SrSnS3 (space group P63mc) by r2SCAN+rVV10 => calculated smallest direct gap 0.499 eV
MgCd3Sn2O6 (space group #156) by revTPSS => density of states within about 0.4 eV of the Fermi level 0.145 states/eV per atom
ordered Al0.5Ga0.5P (space group #123) by PBE+D3 => density of states within about 0.2 eV of the Fermi level 0.491 states/eV per atom, mean Fermi velocity 5.939 10⁵ m/s
WC-type tantalum mononitride by GGA-PBEsol => density of states within about 0.2 eV of the Fermi level 0.036 states/eV per atom, shear modulus (Hill average) 256.0 GPa, Young's modulus (Hill average) 622.4 GPa, elastic constant C11 673.5 GPa, elastic constant C12 219.2 GPa, elastic constant C13 162.2 GPa; vs expt.: TaN (hexagonal): Young's modulus = 590 GPa
ordered Ge0.25Si0.75 (space group #115) by r²SCAN => lowest optical phonon at the zone centre (negative if imaginary) 132.2 cm⁻¹
Y2InGaSe6 (space group #187) by GGA-PBEsol => energy of formation -1.05 eV/atom
Ti2WN3 (space group #164) by PET-OMat-S (machine-learned potential) => energy of formation -1.18 eV/atom
Rb2SrSnIBr5 (space group #47), under 2 GPa pressure by GGA-PBE => volume 39.8 Å³/atom
MoW2N3 (space group I4/mmm), at 4 GPa by GGA-PBE => volume 10.3 Å³/atom
beryllium (space group #194) by r²SCAN => density of states within about 0.2 eV of the Fermi level 0.055 states/eV per atom
NaTaS3 (space group #38) by DFT-LDA => energy of formation -1.12 eV/atom
ordered Si0.75Ge0.25O2 (space group #25) by HSE => calculated smallest direct gap 5.575 eV
Pd2HgAg (space group #12), biaxial ε∥ = -2%, (010) plane by GGA-PBE => density of states at the Fermi level 0.468 states/eV per atom, energy relative to the unstrained cell 6.768 meV/atom, mean in-plane stress, positive in tension -2.803 GPa
BaHfIr6Si4 (space group #191) by GGA-PBE (remark: doubtful) => density of states within about 0.4 eV of the Fermi level 0.356 states/eV per atom
InSbSeTe2, two-dimensional (2D) nanosheet, using the BiSbSeTe2 cell parameters by GGA-PBE => mean distance to the nearest neighbour 2.960 Å, height between the outermost atoms 6.740 Å, mean distance from the In site to its 6 nearest neighbours 2.963 Å
CoPtNi2Si4 (space group #6) by GFN1-xTB (tight binding) (remark: doubtful: it relaxed to a cell whose proportions differ from the given one's by over 8%) => volume 14.0 Å³/atom
PtPdSe2S2 (space group #4), uniaxially strained by -1.5% along [100] by DFT-LDA (remark: doubtful: it relaxed to a cell whose proportions differ from the given one's by over 8%) => volume 19.0 Å³/atom
Nb2W2Se5Te3 (space group #156), biaxial ε∥ = +0.5%, (0001) plane by rev-vdW-DF2 => density of states within about 0.4 eV of the Fermi level 0.424 states/eV per atom, energy relative to the unstrained cell 0.496 meV/atom, mean in-plane stress, positive in tension 0.869 GPa
MoPtSi (space group #216) by GGA-PBEsol => energy of formation 0.06 eV/atom
Ge3SO6 (space group #63), under 1 GPa pressure by rev-vdW-DF2 => longest distance from Ge to its first shell of neighbours 2.244 Å, change in volume -2.403 %
Ruddlesden-Popper Sr2TiO4 (space group I4/mmm), at 8 GPa by r²SCAN => calculated band gap 2.53 eV; vs expt.: Sr2TiO4 (I4/mmm): optical gap = 3.46 eV (from a Tauc plot for an indirect gap, at an unstated temperature, by diffuse reflectance, on a powder)
MgZn2O3 (space group #164), biaxial ε∥ = +3%, (0001) plane by GGA-PBEsol => volume 10.0 Å³/atom
CdZnSSe (space group #25) by r²SCAN => shear modulus (Hill average) 22.47 GPa, Young's modulus (Hill average) 60.23 GPa, Poisson's ratio (Hill average) 0.341, longitudinal speed of sound in a polycrystal 4.306 km/s, transverse speed of sound in a polycrystal 2.118 km/s
ilmenite-type MnNiO3 (space group R-3), +0.8% biaxial strain in the (0001) plane by PBE+rVV10L+U => largest spin moment on one atom 3.012 μB; vs expt.: unstrained MnNiO3 (R-3): ordered moment = 2.2 μB (for Mn, neutron diffraction)
cinnabar mercuric telluride by r²SCAN => lowest optical phonon at the zone centre (negative if imaginary) 20.79 cm⁻¹
CdI2-type hafnium(IV) selenide, biaxial ε∥ = -3%, (0001) plane by rev-vdW-DF2 => volume 24.1 Å³/atom
CoNiF4 (space group P21/c) by GGA-PBEsol => calculated band gap 0.37 eV
ZrTaGe2 (space group #71) by GGA-PBE => density 9.559 g/cm³, mean distance to the nearest neighbour 2.694 Å, lattice constant a 3.797 Å, lattice constant b 4.954 Å, lattice constant c 7.710 Å, mean distance from the Ta site to its 10 nearest neighbours 2.953 Å
NbZr3O8 (space group #47) by MACE-MPA-0 (machine-learned potential) => bulk modulus 240 GPa
Sn3Ge2SiN8 (space group #6), biaxial ε∥ = -2%, (001) plane by r²SCAN => calculated smallest direct gap 1.510 eV
Fe3AlC (space group #221), using the Ti3AlC cell parameters by PET-OMat-S (machine-learned potential) (remark: without LO-TO splitting) => top optical phonon 412 cm-1
CoCu (space group #12), R-3m configuration by r²SCAN (remark: doubtful: it includes the strain energy of another functional's geometry) => energy relative to the Cm order -17.89 meV/atom